Simulation summary

When N2SrZr in I-42d (at 6 GPa) is calculated with HSE, the V/N is 16.5 Å³ per atom.
When LuFeSi in P4/nmm is calculated with mBEEF, the V/N is 16.1 Å³ per atom.
We ran PET-MAD-S 1.6 (machine-learned potential) on Cu5In4 in I4/mmm and found that its V/N is 16.4 Å³ per atom.
We ran rev-vdW-DF2 on S in P21/c and found that its V/N is 24.8 Å³ per atom. When S (Fddd) is measured, the volume is 25.76 Å³/atom (298 K, diffraction).
When gallium(II) sulfide in Cmcm is calculated with rev-vdW-DF2, the V/N is 21.8 Å³ per atom. As measured, GaS (P63/mmc) has a volume of 21.57 Å³/atom (diffraction).
When InGa2BN4 in R3m is calculated with r²SCAN, the V/N is 11.0 Å³ per atom.
We ran r2SCAN+D3(BJ) on C14H10N4O4 in P-1 (-0.8% uniaxial strain along [100]) and found that its V/N is 10.1 Å³ per atom. In the lab, unstrained C14H10N4O4 (P-1) shows a volume of 10.53 Å³/atom (298 K, diffraction).
When InNi2Ti in P4/mmm is calculated with DFT-LDA, the V/N is 13.7 Å³ per atom.